Simulation summary

HSE06@PBE run on TeCl2 (P4_2/mnm, No. 136) finished: calculated smallest direct gap = 1.749 eV
DFT-PBEsol run on LiBiZr2Se6 (Pmm2, No. 25), at a pressure of 0.5 GPa finished: calculated smallest direct gap = 0.858 eV
DFT-HSE06 run on SnGe3Si2N8 (Pm, No. 6), +1% (001) biaxial strain finished: calculated smallest direct gap = 3.438 eV
HSE06@PBE run on zinc-blende ZnS (F-43m) finished: calculated smallest direct gap = 3.418 eV [experimental value: band gap = 3.7 eV (295 K, optical transmission)]
DFT-r2SCAN run on K5RbS6 (Amm2, No. 38) finished: calculated smallest direct gap = 2.046 eV
DFT-PBEsol run on Ba4P2FCl (C2/m), +1% biaxial strain in the (010) plane, other dimensions held finished: calculated smallest direct gap = 1.010 eV
HSE06@PBE run on GaAl3N4 (P-4m2, No. 115) finished: calculated smallest direct gap = 4.644 eV [experimental value: Al0.75Ga0.25N (alloy, wurtzite, P63mc): band gap = 5.25 eV (film, 300 K, deep-UV photoluminescence)]
DFT-HSE06 run on Cu2S (Pn-3m, No. 224) finished: calculated smallest direct gap = 2.604 eV [experimental value: Cu2S (monoclinic low chalcocite, P21/c): smallest direct gap = 1.47 eV (nanostructure, film, UV-visible reflectance)]
PBEsol+D3(BJ) run on InGa3O6 (R3, No. 146), -1.6% (0001) biaxial strain finished: calculated smallest direct gap = 2.328 eV [experimental value: In0.5Ga1.5O3 (alloy, monoclinic beta-Ga2O3 type (dominant), C2/m): band gap = 4.55 eV (film)]
PBE0@PBE run on InPS4 (I-4, No. 82), -2% (001) biaxial strain finished: calculated smallest direct gap = 4.255 eV [experimental value: unstrained InPS4 (I-4): band gap = 3.44 eV]
DFT-r2SCAN run on MgCd3Se4 (Amm2, No. 38), uniaxial strain ε = -3% along [100] finished: calculated smallest direct gap = 1.342 eV
DFT-PBEsol run on S (P3_121, No. 152) finished: calculated smallest direct gap = 2.280 eV
WC run on ZrPdS4 (P2/m, No. 10) (remark: doubtful: the gap is so narrow that the bands may be crossed or inverted) finished: calculated smallest direct gap = 0.410 eV
B3PW91 run on GaAl2AsSb2 (P3m1, No. 156), -2.25% (0001) biaxial strain finished: calculated smallest direct gap = 1.178 eV
HSE06@PBE run on AlB7N8 (Cm, No. 8), at a pressure of 2 GPa finished: calculated smallest direct gap = 3.607 eV
GW (G0W0@PBE) run on GeSi5 (P3m1) finished: calculated smallest direct gap = 1.984 eV
DFT-HSE06 run on LuScGa2O6 (P-3m1, No. 164) finished: calculated smallest direct gap = 4.760 eV
DFT-HSE06 run on Zr2S3Se (P3m1, No. 156) finished: calculated smallest direct gap = 1.789 eV
B3LYP run on SnSi2Ge3 (P3m1), +0.5% uniaxial strain along [0001] finished: calculated smallest direct gap = 1.074 eV
revPBE run on Sc3GaN4 (C2/m, No. 12) finished: calculated smallest direct gap = 1.349 eV
DFT (LDA) run on GeSiO4 (P-42_1m, No. 113), uniaxial strain ε = +1.5% along [001] finished: calculated smallest direct gap = 2.770 eV
HSE06@PBE run on GaAlO3 (R-3c, No. 167) finished: calculated smallest direct gap = 4.769 eV [experimental value: GaAlO3 (alloy, R-3c): band gap = 6.45 eV (film, XPS energy-loss onset)]
HSE06@PBE run on GaAl5N6 (R32) finished: calculated smallest direct gap = 3.987 eV
DFT-PBE run on CdMgSTe (R3m, No. 160) finished: calculated smallest direct gap = 0.762 eV
DFT-PBE run on CsKTeCl6 (F-43m, No. 216), uniaxial strain ε = -1% along [110] finished: calculated smallest direct gap = 2.814 eV
HSEsol run on Bi2OTe2 (P4/nmm, No. 129) finished: calculated smallest direct gap = 1.246 eV
GW (G0W0@LDA) run on Al2PAs (P3m1, No. 156) finished: calculated smallest direct gap = 2.536 eV
HSE06@PBE run on Ge2PBr, sheet, +1.2% uniaxial strain along a shortest lattice vector finished: calculated smallest direct gap = 1.720 eV
DFT-r2SCAN run on TiSi5N8 (R-3m, No. 166) finished: calculated smallest direct gap = 1.349 eV
DFT-PBE run on InAl2As3 (I-4m2) finished: calculated smallest direct gap = 1.068 eV
HSE06@PBE run on M'-YTaO4 (P2/c), +2% uniaxial strain along [001] finished: calculated smallest direct gap = 6.380 eV [experimental value: unstrained YTaO4 (C2/c): band gap = 5.0 eV (transmittance)]
DFT-PBE run on Mg5ZnO6 (P31m, No. 157) finished: calculated smallest direct gap = 2.933 eV